We ran Boltzmann equation in r²SCAN on CaPbTe2 in R-3m (temperature: 300) and found that its average κ_L (r2SCAN, 300 K) is 1.37 W/(m·K), its 300 K lattice thermal conductivity (LTC) in the lowest-κ direction from r2SCAN Boltzmann transport calculations is 1.36 W/(m·K), its max/min LTC anisotropy at room temperature (DFT-r2SCAN + BTE) is 1.03, its mode-averaged phonon linewidth normalized by frequency at room temperature with the r2SCAN meta-GGA is 3.3 % and its proportion of κ_L due to wave-like phonon tunnelling at room temperature (Boltzmann equation, r2SCAN) is 7.15 %.
When the magnesium aluminum oxide MgAl10O16 in Cm, no. 8 (temperature: 300) is calculated with Boltzmann equation in r²SCAN, the average κ_L (r2SCAN, 300 K) is 22.93 W/(m·K), the 300 K lattice thermal conductivity (LTC) in the lowest-κ direction from r2SCAN Boltzmann transport calculations is 18.82 W/(m·K), the max/min LTC anisotropy at room temperature (DFT-r2SCAN + BTE) is 1.33, the mean relative phonon linewidth at room temperature (BTE, r2SCAN) is 0.83 % and the proportion of κ_L due to wave-like phonon tunnelling at room temperature (Boltzmann equation, r2SCAN) is 3.33 %.
We ran Boltzmann equation in r²SCAN on ilmenite-type MgGeO3 in R-3 (temperature: 300) and found that its average κ_L (r2SCAN, 300 K) is 16.96 W/(m·K), its 300 K lattice thermal conductivity (LTC) in the lowest-κ direction from r2SCAN Boltzmann transport calculations is 14.66 W/(m·K), its max/min LTC anisotropy at room temperature (DFT-r2SCAN + BTE) is 1.24, its mean relative phonon linewidth at room temperature (BTE, r2SCAN) is 1.16 % and its proportion of κ_L due to wave-like phonon tunnelling at room temperature (Boltzmann equation, r2SCAN) is 2.15 %.
We ran Boltzmann equation in r²SCAN on LaMnO6Sb in P-31c, no. 163 (temperature: 300) (remark: without scattering by spins) and found that its average κ_L (r2SCAN, 300 K) is 7.27 W/(m·K), its 300 K lattice thermal conductivity (LTC) in the lowest-κ direction from r2SCAN Boltzmann transport calculations is 5.94 W/(m·K) and its max/min LTC anisotropy at room temperature (DFT-r2SCAN + BTE) is 1.34.
When Sr3Ge2O7 in I4/mmm (temperature: 300) is calculated with Boltzmann equation in r²SCAN, the average κ_L (r2SCAN, 300 K) is 7.8 W/(m·K), the 300 K lattice thermal conductivity (LTC) in the lowest-κ direction from r2SCAN Boltzmann transport calculations is 5.17 W/(m·K), the max/min LTC anisotropy at room temperature (DFT-r2SCAN + BTE) is 1.76, the mean relative phonon linewidth at room temperature (BTE, r2SCAN) is 2.52 % and the proportion of κ_L due to wave-like phonon tunnelling at room temperature (Boltzmann equation, r2SCAN) is 6.97 %.
We ran Boltzmann equation in r²SCAN on the lanthanum rhodium oxide La3RhO6 in P21/c, no. 14 (temperature: 300) and found that its average κ_L (r2SCAN, 300 K) is 1.98 W/(m·K), its 300 K lattice thermal conductivity (LTC) in the lowest-κ direction from r2SCAN Boltzmann transport calculations is 1.96 W/(m·K), its max/min LTC anisotropy at room temperature (DFT-r2SCAN + BTE) is 1.02, its mean relative phonon linewidth at room temperature (BTE, r2SCAN) is 3.58 % and its proportion of κ_L due to wave-like phonon tunnelling at room temperature (Boltzmann equation, r2SCAN) is 31.03 %.
We ran Boltzmann equation in r²SCAN on Mg3Se2S in P-3m1 (temperature: 300) and found that its average κ_L (r2SCAN, 300 K) is 4.88 W/(m·K), its 300 K lattice thermal conductivity (LTC) in the lowest-κ direction from r2SCAN Boltzmann transport calculations is 4.66 W/(m·K), its max/min LTC anisotropy at room temperature (DFT-r2SCAN + BTE) is 1.07, its mean relative phonon linewidth at room temperature (BTE, r2SCAN) is 2.56 % and its proportion of κ_L due to wave-like phonon tunnelling at room temperature (Boltzmann equation, r2SCAN) is 5.06 %.
We ran Boltzmann equation in r²SCAN on the barium niobium oxide Ba4Nb2O9 in P321, no. 150 (temperature: 300) and found that its average κ_L (r2SCAN, 300 K) is 1.5 W/(m·K), its 300 K lattice thermal conductivity (LTC) in the lowest-κ direction from r2SCAN Boltzmann transport calculations is 1.41 W/(m·K), its max/min LTC anisotropy at room temperature (DFT-r2SCAN + BTE) is 1.12, its mean relative phonon linewidth at room temperature (BTE, r2SCAN) is 4.35 % and its proportion of κ_L due to wave-like phonon tunnelling at room temperature (Boltzmann equation, r2SCAN) is 30.56 %.
We ran Boltzmann equation in r²SCAN+rVV10 on SnSb2Te4 in R-3m (temperature: 300) and found that its average κ_L (r2SCAN, 300 K) is 1.2 W/(m·K), its mean relative phonon linewidth at room temperature (BTE, r2SCAN) is 3.85 % and its proportion of κ_L due to wave-like phonon tunnelling at room temperature (Boltzmann equation, r2SCAN) is 19.85 %. When it is measured, the thermal conductivity is 0.56 W/(m K) (320 K, less the electrons' part).
We ran Boltzmann equation in r²SCAN on the zirconium molybdenum nitride ZrMoN2 in P63/mmc, no. 194 (temperature: 300) (remark: without scattering by electrons; metallic, and in good metals electrons carry most of the heat; the lattice part leaves out scattering by electrons, so may be too high) and found that its average κ_L (r2SCAN, 300 K) is 23.88 W/(m·K), its 300 K lattice thermal conductivity (LTC) in the lowest-κ direction from r2SCAN Boltzmann transport calculations is 11.39 W/(m·K) and its max/min LTC anisotropy at room temperature (DFT-r2SCAN + BTE) is 2.64.
We ran Boltzmann equation in r²SCAN on the strontium calcium oxide Sr4CaO5 in R-3m, no. 166 (temperature: 300) and found that its average κ_L (r2SCAN, 300 K) is 7.43 W/(m·K), its 300 K lattice thermal conductivity (LTC) in the lowest-κ direction from r2SCAN Boltzmann transport calculations is 7.04 W/(m·K), its max/min LTC anisotropy at room temperature (DFT-r2SCAN + BTE) is 1.08, its mean relative phonon linewidth at room temperature (BTE, r2SCAN) is 2.80 % and its proportion of κ_L due to wave-like phonon tunnelling at room temperature (Boltzmann equation, r2SCAN) is 4.80 %.
We ran Boltzmann equation in r²SCAN on the barium magnesium oxide BaMg2O3 in C2/m, no. 12 (temperature: 300) and found that its average κ_L (r2SCAN, 300 K) is 5.24 W/(m·K), its 300 K lattice thermal conductivity (LTC) in the lowest-κ direction from r2SCAN Boltzmann transport calculations is 3.63 W/(m·K), its max/min LTC anisotropy at room temperature (DFT-r2SCAN + BTE) is 1.97, its mean relative phonon linewidth at room temperature (BTE, r2SCAN) is 2.35 % and its proportion of κ_L due to wave-like phonon tunnelling at room temperature (Boltzmann equation, r2SCAN) is 7.94 %.